Simulation summary

InAsO4 (I-4) | r²SCAN | CBM effective mass: 0.50 mₑ
SrB2PtO6 (R-3), +3% biaxial strain in the (11-20) plane | GGA-PBEsol | computed electronic band gap: 2.17 eV
triclinic CuNbVO₆ (P1, triclinic) | M05 | maximum atom-resolved spin moment: 0.695 μ_B
monoclinic P₂Se (P2₁/m, monoclinic) | M08-HX | computed electronic band gap: 2.26 eV
trigonal CaCo₂O₆ (P3̄1m, trigonal) | GGA-PBEsol | density of states within about 0.2 eV of the Fermi energy: 0.550 states/eV per atom | near-EF spin polarization: -93.83 % | G_VRH: 52.61 GPa | Hill-averaged Young's modulus: 137.7 GPa | C11: 244.3 GPa | C12: 116.4 GPa
trigonal HfPbS₃Te (P3m1, trigonal), same cell size and shape as HfSnS₃Te | optB86b-vdW | density of states within about 0.2 eV of the Fermi energy: 0.490 states/eV per atom
Ca4Bi2O (I4/mmm), +4.5% shear strain between [100] and [001] | LDA | total energy per atom referenced to zero strain: 3.980 meV atom⁻¹ | σ_shear: 1.137 GPa
trigonal In₄Al₂PSb₅ (P3m1, trigonal), same cell size and shape as Ga₄Al₂PSb₅ | r²SCAN (remark: without LO-TO splitting) | ω_max(Γ): 370 cm⁻¹
tetragonal Ti₄Ni₄In₂BiSb (I4̄, tetragonal) | r²SCAN | lowest q = 0 optical phonon frequency ν_opt (minus sign if imaginary): 90.18 cm⁻¹
Ti2AgH2 (I4/mmm) | HSE | volume: 11.0 Å^3/atom
InAl3As4 (P-43m), +1.6% uniaxial strain along [001] | DD-r2SCANH | computed electronic band gap: 2.24 eV
chalcopyrite zinc germanium arsenide, under biaxial strain of +3.6% in the (001) plane | LDA (remark: doubtful: the k-points may have missed a band edge, or a crossing of bands) | computed electronic band gap: 0.23 eV; vs expt.: unstrained ZnGeAs2 (I-42d): band gap 1.15 eV
tetragonal FeCo₂PdN (P4/mmm, tetragonal) | SevenNet-0 (machine-learned potential) | volume: 10.7 Å^3/atom
tetragonal Hf₂Ge (I4/mcm, tetragonal), +1% strain along [110], no Poisson relaxation | r2SCAN+SOC | density of states within about 0.2 eV of the Fermi energy: 0.321 states/eV per atom | total energy per atom referenced to zero strain: 1.541 meV atom⁻¹ | axial stress under uniaxial loading (tensile positive): 2.543 GPa
orthorhombic SnGe₃Si₆ (Imm2, orthorhombic), under biaxial strain of -1.5% in the (100) plane | GFN1-xTB (tight binding) | total energy per atom referenced to zero strain: 4.891 meV atom⁻¹ | direction-averaged in-plane stress σip (positive for tension): -2.207 GPa
Ba2CdBi2 (Cmc21) | r2SCAN+SOC | formation energy from the elements: -0.95 eV atom⁻¹
tetragonal MgAl₂GeN₄ (I4̄2m, tetragonal) | OFR2 | volume: 11.1 Å^3/atom
1T-hafnium disulfide (P3̄m1, trigonal) | vdW-DF3-opt1 | volume: 21.8 Å^3/atom
Sr2Ge4Sb3As (Cm) | LAK (remark: doubtful: it includes the strain energy of another functional's geometry) | formation energy from the elements: -0.23 eV atom⁻¹
orthorhombic YTeF (Cmcm, orthorhombic) | HSE | computed electronic band gap: 2.17 eV
monoclinic SrPb₂O₂Br₂ (C2/m, monoclinic) | rVV10 | CBM effective mass: 0.48 mₑ
monoclinic CdAlSiN₃ (P2₁, monoclinic) | r²SCAN | volume: 11.3 Å^3/atom
monoclinic SrZn₂Cl₆ (C2/m, monoclinic) | r²SCAN | formation energy from the elements: -1.80 eV atom⁻¹
Ir2PtNi (Pmmm) | vdW-DF-C09 | density of states within about 0.2 eV of the Fermi energy: 1.290 states/eV per atom | average Fermi velocity: 3.021 10⁵ m/s
tetragonal SnPb₅Si₂ (I4̄, tetragonal) | SOGGA | computed electronic band gap: 0.00 eV
rhombohedral La₂FeZnO₆ (R3̄, rhombohedral), at 15 gigapascals | PBEsol+DMFT | largest lasting magnetic moment of any d shell in the paramagnetic regime: 1.958 μ_B | largest instantaneous d-electron local moment: 2.276 μ_B
rhombohedral dimolybdenum nitride (R3̄m, rhombohedral), at 8 gigapascals | PET-OMat-S (machine-learned potential) | volume: 11.7 Å^3/atom; vs expt.: Mo2N (I41/amd) at ambient pressure: volume 11.76 Å³/atom (diffraction)
Na2PbSe2 (P-3m1) | r²SCAN | formation energy from the elements: -1.01 eV atom⁻¹
monoclinic monocalcium aluminate (P2₁/m, monoclinic), (001) plane strained biaxially by +1.6%, remaining dimensions unchanged | HSE06+BSE | n_BSE(589 nm): 1.847; vs expt.: unstrained CaAl2O4 (P21/c): refractive index 1.643 (at 589 nm, single value)
trigonal Ca₂PbSe₃ (P3̄m1, trigonal) | GGA-PBEsol | Debye characteristic temperature from elastic data: 266.2 K
monoclinic tritin tetroxide (P2₁/c, monoclinic), [001] axis strained uniaxially by -1% | rVV10 (remark: without LO-TO splitting) | ω_max(Γ): 658 cm⁻¹; vs expt.: Sn3O4 (monoclinic, P21/c): highest zone-centre phonon 700 cm⁻¹ (film, 295 K, Raman)
orthorhombic Y₂AuGe (Amm2, orthorhombic) | PET-OMat-S (machine-learned potential) | G_VRH: 39.41 GPa | Hill-averaged Young's modulus: 101.3 GPa | Hill-averaged Poisson ratio: 0.285 | polycrystalline longitudinal elastic wave velocity vl: 4.113 km/s | transverse wave speed cT in a polycrystalline solid: 2.255 km/s | Debye characteristic temperature from elastic data: 259.6 K